Simulation summary

| Compound | Space group | System | Method | Remark | Theoretical band-gap energy [eV] | measured |
|---|---|---|---|---|---|---|
| ReTe2 | Pa-3 | (110) surface, 6.9 Å film | GGA-PBE | - | 0.00 | - |
| ZrSeS2 | Pm | - | HSE06@PBE | - | 1.71 | - |
| Y2AlGaO6 | R-3 | - | GGA-PBE | - | 4.54 | - |
| MnNiSe2 | R3m, No. 160 | two-dimensional (2D) nanosheet, 1 layer | rev-vdW-DF2 | - | 0.00 | - |
| W2MoSi6 | C222, No. 21 | - | HSEsol | - | 0.35 | - |
| InGaAl2N4(100) surface | I-4, No. 82 | 9.0 Å film | r²SCAN | - | 0.73 | - |
| hcp Au(0001) surface | P63/mmc, No. 194 | 21.9 Å film | revPBE+D3(BJ) | - | 0.00 | bulk Au (phase not stated): band gap = 0 eV (a metal, no gap) |
| Bi2S2Se | - | two-dimensional (2D) nanosheet | PBEsol+D3(BJ) | - | 1.10 | - |
| EuS(001) surface | Fm-3m, No. 225 | 11.4 Å film | LDA | - | 0.00 | bulk EuS (Fm-3m): band gap = 1.65 eV (bulk) |
| MgCdTe2 | P3m1 | (11-20) surface, 9.2 Å film | HSE06@PBE | - | 2.75 | - |
| chalcopyrite AgGaSe2(110) surface | I-42d, No. 122 | 4.2 Å film | PBE0@PBE | - | 3.92 | bulk AgGaSe2 (chalcopyrite, I-42d): band gap = 1.8 eV (298 K) |
| SnSiC2(10-10) surface | P63mc, No. 186 | 5.8 Å film | GGA-PBE | - | 0.44 | - |
| Ge2SSe | Pmc21 | sheet, 2 layers | HSE06@PBE | - | 1.68 | bulk Ge2SSe (alloy, Pnma): band gap = 1.38 eV (polarised absorption and photoreflectance) |
| MgZnTe2 | R3m | (11-20) surface, 6.6 Å film | HSE06@PBE | - | 2.67 | - |
| Ga2In3As5 | R3m | - | r2SCAN+rVV10 | doubtful: the gap is so narrow that the bands may be crossed or inverted | 0.06 | - |
| powellite (CaMoO4) | - | (001) surface, 5.8 Å film | GGA-PBEsol | - | 3.59 | bulk CaMoO4 (tetragonal scheelite, I41/a): band gap = 3.79 eV (powder, UV-vis diffuse reflectance) |
| MgCdAl3GaO8 | R3m | - | GGA-PBEsol | - | 3.12 | - |
| LiZnN | F-43m | (110) surface, 8.7 Å film | GGA-PBE | - | 0.55 | bulk LiZnN (F-43m): band gap = 1.91 eV (at an unstated temperature) |
| rock-salt SnTe(110) surface | Fm-3m, No. 225 | 13.6 Å film | HSE06@PBE | - | 0.78 | bulk SnTe (NaCl type, Fm-3m): band gap = 0.18 eV (300 K) |
| CsI | Fm-3m | (110) surface, 11.1 Å film | HSE06@PBE | - | 4.36 | bulk CsI (phase not stated): band gap = 6.2 eV (Tl-activated, approximate) |
| Mg3STe2(11-20) surface | P3m1, No. 156 | 6.5 Å film | GGA-PBEsol | - | 2.35 | - |
| Ni2Cu3 | C2/m, No. 12 | - | GGA-PBE | - | 0.00 | - |
| NaLiVBiO6 | R3, No. 146 | - | HSE06 | - | 2.34 | - |
| alpha-SnSe | Pnma | sheet, 1 layer | WC | - | 0.85 | SnSe (alpha phase, Pnma): band gap = 1.4 eV (few layers, film, 6 layers, 4.2 K, scanning tunneling spectroscopy) |
| Na2CuAgCo4O8 | P-1 | - | r²SCAN | doubtful | 0.98 | - |
| alpha-GeTe | R3m, No. 160 | - | GW (G0W0 from PBE) | doubtful: the k-points may have missed a band edge, or a crossing of bands | 0.55 | optical gap = 0.8 eV (crystalline, approximate absorption edge, probably Burstein-shifted above the true gap) |
| HfSiO4(010) surface | Cmmm, No. 65 | 13.0 Å film | HSE06@PBE | - | 3.42 | bulk HfSiO4 (amorphous): band gap = 6.0 eV |
| WGeSi | P4/mmm, No. 123 | - | GGA-PBEsol | - | 0.00 | - |
| Al2O3 | R-3, No. 148 | - | GGA-PBE | - | 5.94 | Al2O3 (phase not stated): band gap = 8.8 eV (approximate) |
| Ga3PAs2(10-10) surface | P63mc, No. 186 | 6.8 Å film | GGA-PBEsol | - | 1.05 | - |
| GaAl2P2N(100) surface | Imm2, No. 44 | 3.6 Å film | GGA-PBEsol | - | 1.23 | - |
| Ga2NP(11-20) surface | P3m1, No. 156 | 7.1 Å film | GGA-PBE | - | 1.04 | - |